Calculated properties

| Compound | Space group | Theory | Atomic volume [Å³/atom] | measured |
|---|---|---|---|---|
| Ag1 Cl6 Cs2 Mn1 | P4_2/mnm | DFT-PBE | 29.5 | - |
| NaMgF3 | Pnma | DFT-r2SCAN | 11.1 | volume 11.28 Å³/atom (diffraction) |
| C5 Si1 Ti4 | I4/m | DFT-PBE | 9.9 | - |
| CaAl2Se4 | Ama2 | r²SCAN+rVV10 | 25.0 | - |
| Cu1 Pd1 Sn1 | Pnma | DFT-r2SCAN | 16.1 | - |
| LaAsTe | Pnma | r²SCAN+rVV10 | 28.5 | volume 28.05 Å³/atom (153 K, diffraction) |
| Ge1 Ni2 Sc2 Te1 | P-4m2 | DFT-r2SCAN | 17.6 | - |
| Cl5 O2 S2 | R3 | r²SCAN+D4 | 24.4 | - |